Simulation summary

We ran AM05 on monoclinic ordered Sn0.5Si0.5O2 in P21 (uniaxial strain ε = +1.2% along [100]) and found that its calculated electronic band gap is 2.44 eV. When LiC6 in P6/mmm (+3% biaxial strain in the (0001) plane) is calculated with GGA-PBE, the average volume per atom is 9.2 Å³/atom. We ran GGA-PBE on tetragonal Mo3P in I-42m and found that its density of electronic states g(E) within roughly 0.4 eV on either side of the Fermi level is 0.686 states/eV per atom. We ran LDA on InGaPAs in Pmm2 (+2.4% uniaxial strain along [010]) and found that its energy difference ΔE with respect to the unstrained lattice is 4.032 meV/atom and its uniaxial stress σ (positive in tension) is 2.353 GPa. When HfTiO4 in I41md is calculated with HSE, the calculated E_g^dir is 4.160 eV. When tetragonal SMoO6 in P4212 is calculated with GGA-PBEsol, the harmonic mean of the directional hole effective masses is 0.489 m0. When 2H-SnS2 in P-3m1 is calculated with PBEsol+D3, the average volume per atom is 21.7 Å³/atom. When orthorhombic MnCoPtPd in Pmm2 (uniaxial strain ε = -1.5% along [100]) is calculated with PET-OMat-S (machine-learned potential), the average volume per atom is 14.0 Å³/atom. When monoclinic Zn3GeO4 in Cm is calculated with r²SCAN+rVV10, the mean bond length between the Zn site and its 4 nearest neighbours is 2.034 Å. We ran PET-OMat-S (machine-learned potential) on t-Te (remark: without LO-TO splitting) and found that its highest optical phonon frequency at Γ is 134 cm-1. Experiment gives it a highest zone-centre phonon of 141.1 cm⁻¹ (hexagonal (trigonal) tellurium, Raman). We ran LAK on tetragonal Al3PAs2 in I-4m2 and found that its calculated E_g^dir is 2.533 eV. We ran GGA-PBEsol on wurtzite GaAs in P63mc and found that its average volume per atom is 23.0 Å³/atom. Experimentally, GaAs (F-43m) has a volume of 22.59 Å³/atom (diffraction). We ran SCAN on a nanosheet of GaSe (+0.75% in-plane biaxial strain) and found that its electron affinity (EA) is 3.81 eV. We ran GGA-PBEsol on Pb2SnTiO6 in P4/mmm and found that its average volume per atom is 12.8 Å³/atom. When orthorhombic Co2NiAgAl4 in Pmmm (uniaxial strain ε = -1% along [100]) is calculated with GGA-PBEsol, the magnetic moment is 0.11 μB per atom. We ran GGA-PBE on a nanosheet of VCl3 and found that its mean distance to the closest neighbouring atom is 2.383 Å, its thickness d from the bottommost to the topmost atom is 2.721 Å, its a-axis lattice constant is 6.218 Å and its mean bond length between the V site and its 6 nearest neighbours is 2.383 Å.